Calculations on ordered In0.5Ga0.5P0.5Sb0.5(11-20) surface (R3m) (slab thickness = 4.3 Å) with PBE+D3 (remark: doubtful: it includes the strain energy of another functional's geometry) yield a surface energy per unit area of 0.4 J m⁻².
With HSE06@PBE, we obtain for wurtzite CdS(10-10) surface (slab thickness = 7.1 Å) a theoretical energy gap of 2.5 eV. Experimentally, bulk CdS (wurtzite, P63mc) has a band gap of 2.42 eV (at Γ).
With PBEsol, we obtain for Ag substituting for Cu in L11 PtCu (R-3m) (25% Ag) a mean density of states in a window of roughly ±0.4 eV centred on E_F of 0.485 states/eV per atom.
Calculations on RuIr(11-20) surface (P-6m2) (slab thickness = 4.1 Å) with PBEsol yield a mean density of states in a window of roughly ±0.2 eV centred on E_F of 1.808 states/eV per atom.
With LDA, we obtain for a (11-20)-oriented film of ZnSe (~8 Å thick) an IP of 6.2 eV.
With PBEsol, we obtain for NiSi(110) surface (Pmmn) (slab thickness = 8.8 Å) an average distance from each atom to its closest neighbor of 2.299 Å, a distance between the top and bottom atomic planes of the slab of 6.687 Å and a minimum atomic pair distance r_min of 2.275 Å.
With PBEsol, we obtain for ordered Cd0.6Zn0.4S0.6Se0.4(11-20) surface (R3m) (slab thickness = 8.1 Å) an IP of 5.9 eV.
With PBE+D3(BJ), we obtain for a cadmium dopant on a gallium site (Cd_Ga) in ordered In0.5Ga0.5Se (P-3m1) (biaxial ε_∥ = -1.2% on (0001), doping level 1/8) (remark: doubtful: the moment doesn't fit the electron count, so bands are partly filled on this k-mesh) a total magnetic moment per cell of 0.555 Bohr magnetons and a maximum spin magnetic moment on a single atom of 0.029 Bohr magnetons.
With PBE, we obtain for a (11-20)-oriented film of ordered Cd0.5Zn0.5S (~8 Å thick, indexed on the ordered crystal's axes, outermost S replaced by Se) an IP of 6.0 eV.
Calculations on α-LiGaO2(11-20) surface (slab thickness = 8.7 Å) with HSE06@PBE yield a theoretical minimum direct band gap of 4.411 eV. Experiment gives bulk LiGaO2 (Pna21) a band gap of 5.6 eV (powder, optical band gap).
With PBE, we obtain for ordered Ta0.5Nb0.5N (P-3m1) an enthalpy of formation of -1.0 eV atom⁻¹.
With PBEsol, we obtain for LiAg(10-10) surface (R-3m) (slab thickness = 6.8 Å) (remark: doubtful: it includes the strain energy of another functional's geometry) a surface energy per unit area of 0.8 J m⁻².